Simulation summary

compound	space group	case	observed	theory	remark	result
intermetallic Pt₃Zn₃Ga₂	Pmm2	lattice parameters set to Pt₃Zn₃Sn₂ values	-	DFT-PBE	-	density of states within about 0.2 eV of the Fermi level 0.367 states/eV per atom
HfNF	F-43m	-	-	PET-MAD-S 1.6+D3(BJ) (machine-learned potential)	-	lowest optical phonon at the zone centre (negative if imaginary) 230.8 cm⁻¹
normal spinel magnesium indium sulfide	-	-	-	MACE-MPA-0 (machine-learned potential)	-	formation energy -0.82 eV/atom
rutile HfO2	P42/mnm	-	HfO2 (P21/c): volume 11.53 Å³/atom (diffraction)	DFT (LDA)	-	volume 12.1 Å³/atom
CoNi3Si4	R3	+4.5% shear strain between [0001] and [11-20]	-	PET-OMat-S (machine-learned potential)	-	energy relative to the unstrained cell 4.421 meV/atom; shear stress 2.781 GPa
palladium nickel silicide (PdNiSi)	F-43m	-	-	DFT-PBE	-	lowest optical phonon at the zone centre (negative if imaginary) 193.8 cm⁻¹
bismuth manganese scandium oxide (BiMn₂ScO₆)	R3	-1.6% isotropic strain within the (0001) plane	-	LDA+U	-	volume 11.1 Å³/atom
intermetallic LaInGa	P-6m2	-	-	SevenNet-0 (machine-learned potential)	-	shear modulus (Hill average) 5.05 GPa; Young's modulus (Hill average) 14.63 GPa; elastic constant C11 66.92 GPa; elastic constant C12 62.75 GPa; elastic constant C13 42.08 GPa; elastic constant C33 43.54 GPa
strontium zirconium ruthenium oxide (Sr₂ZrRuO₆)	P4/mmm	-	-	MACE-MPA-0 (machine-learned potential)	-	shear modulus (Hill average) 74.10 GPa; Young's modulus (Hill average) 191.9 GPa; Poisson's ratio (Hill average) 0.295; longitudinal speed of sound in a polycrystal 6.757 km/s; transverse speed of sound in a polycrystal 3.643 km/s; elastic Debye temperature 504.9 K
infinite-layer CaCuO₂	-	-	-	DFT (LDA)	-	density of states within about 0.2 eV of the Fermi level 0.172 states/eV per atom; mean Fermi velocity 6.750 10⁵ m/s
yttrium scandium indium nitride (Y₂ScInN₄)	P2/m	-	-	DFT (r2SCAN)	-	elastic Debye temperature 596.9 K
Pb2HfTiO6	I4mm	at 2.5 GPa	-	DFT-PBEsol	-	calculated band gap 2.25 eV
alpha-BeCl2	Ibam	+2% biaxial strain in the (100) plane	-	r2SCAN+D3(BJ)	-	electron effective mass 0.65 m_e
β-diniobium nitride	-	+2.4% isotropic strain within the (0001) plane	-	DFT-PBEsol	-	strain normal to the (0001) plane -2.018 %
MnAuAl4	I422	+1.5% uniaxial strain along [001]	-	DFT-PBE	-	magnetic moment 0.34 μB/atom
niobium tungsten sulfide (NbW₃S₈)	Imm2	-	-	DFT (LDA)	-	density of states within about 0.4 eV of the Fermi level 0.266 states/eV per atom
Cd₂CuGeO₄	Cm	-	-	DFT (r2SCAN)	-	volume 14.0 Å³/atom
GaVO4	Pmc21	-3% biaxial strain in the (001) plane, other dimensions held	-	DFT-PBE	-	energy relative to the unstrained cell 18.75 meV/atom; mean in-plane stress, positive in tension -8.912 GPa
tantalum niobium oxide (TaNbO₄)	P2₁/c	-	-	DFT (r2SCAN)	-	density of states within about 0.4 eV of the Fermi level 0.393 states/eV per atom
Ta2PdS6	-	sheet, +1% biaxial strain in its plane	-	DFT-PBEsol	-	mean distance to the nearest neighbour 2.397 Å; height between the outermost atoms 3.611 Å; shortest distance from S to its first shell of neighbours 2.330 Å; longest distance from S to its first shell of neighbours 2.594 Å
SnGeO₂	Cm	-	-	rev-vdW-DF2	-	lattice constant a 4.949 Å; lattice constant b 4.592 Å; lattice constant c 11.66 Å; density 5.599 g/cm³; mean distance to the nearest neighbour 2.055 Å; β of the conventional cell 91.49 °
Sc2Se3	Pnma	-1% biaxial strain in the (100) plane	unstrained Sc2Se3 (Fddd): band gap 2.13 eV	DFT-PBE	-	calculated band gap 0.19 eV
aluminum indium gallium oxide (AlInGa₂O₆)	R3	-	-	DFT-PBEsol	-	elastic constant C33 307.7 GPa; elastic constant C44 80.07 GPa; Poisson's ratio (Hill average) 0.300; longitudinal speed of sound in a polycrystal 7.240 km/s; transverse speed of sound in a polycrystal 3.870 km/s; elastic Debye temperature 595.8 K
barium strontium zirconium oxide (BaSrZr₂O₆)	Amm2	input geometry with Cm symmetry	-	revPBE	doubtful: it includes the strain energy of another functional's geometry	formation energy -3.11 eV/atom
Pb2V4O9F2	C2/m	-	-	PBE+U	-	formation energy -2.39 eV/atom
indium gallium arsenide (InGa₂As₃)	P3m1	-	-	DFT-PBEsol	-	bulk modulus 63 GPa
rubidium nickel telluride (Rb₂NiTe₂)	Immm	+1.5% shear deformation between [100] and [010]	-	DFT (LDA)	doubtful: the k-points may have missed a band edge, or a crossing of bands	calculated band gap 0.31 eV
hcp Ir	P63/mmc	+1.5% biaxial strain in the (11-20) plane	-	GFN1-xTB (tight binding)	-	energy relative to the unstrained cell 8.356 meV/atom; mean in-plane stress, positive in tension 5.296 GPa
strontium titanium tin oxide (Sr₂TiSnO₆)	P4/mmm	at 2 GPa	-	DFT-PBEsol	-	volume 12.5 Å³/atom
Hf3VCN3	Amm2	-	-	MACE-MPA-0 (machine-learned potential)	-	shear modulus (Hill average) 142.4 GPa; Young's modulus (Hill average) 359.3 GPa; Poisson's ratio (Hill average) 0.262; longitudinal speed of sound in a polycrystal 6.096 km/s; transverse speed of sound in a polycrystal 3.463 km/s; elastic Debye temperature 512.4 K
tungsten molybdenum sulfide (WMoS₄)	P-6m2	+4.5% isotropic strain within the (0001) plane	-	DFT (LDA)	-	volume 18.2 Å³/atom
strontium calcium titanium oxide (SrCaTi₂O₆)	Cmcm	+2% isotropic strain within the (001) plane	-	DFT-PBEsol	doubtful	hole mass (harmonic mean over directions) 1.766 m_e